First-principles data

| compound | space group | case | theory | result | lab value |
|---|---|---|---|---|---|
| GaTi3N2 | P6_3/mmc | at 5 GPa | HSE | near-Fermi-level density of states (DOS, window half-width ≈ 0.4 eV) 0.374 states/eV per atom | - |
| Co8WTiTa2 | P-4m2 | at 8 GPa | vdW-DF | computed VBM–CBM gap 0.0 eV | - |
| ZrPtS4 | P2/m | +2% biaxial strain in the (100) plane | r2SCAN+D3(BJ) | maximum first-shell bond length around zirconium 2.573 Å; ε_zz (z normal to the (100) plane) -1.712 % | - |
| SnAlTe3 | P-31m | - | r2SCAN+D3(BJ) | density ρ 5.447 g cm⁻³; mean nearest-neighbor separation 2.772 Å; lattice parameter a 7.127 Å; c-axis lattice parameter 7.326 Å; mean distance between the tin site and the 4 closest atoms 2.754 Å | - |
| RaSb2O6 | P-31m | (0001)-plane biaxial strain: +3% | PET-MAD-S 1.6 (machine-learned potential) | atomic volume 17 Å³/atom | - |
| Co2FeSi | Fm-3m | - | GGA-PBEsol | net spin moment 1.3 μ_B/atom | saturation moment per atom 1.492 μB (L2_1 Heusler, 5 K, SQUID magnetometry) |
| Al5InN6 | P3m1 | - | GGA-PBEsol | effective mass of electrons 0.36 m₀ | - |
| HfLa2SrO6 | R-3 | - | r²SCAN | density ρ 6.727 g cm⁻³; mean nearest-neighbor separation 2.179 Å; lattice parameter a 6.125 Å; c-axis lattice parameter 14.59 Å; mean distance between the hafnium site and the 6 closest atoms 2.086 Å | - |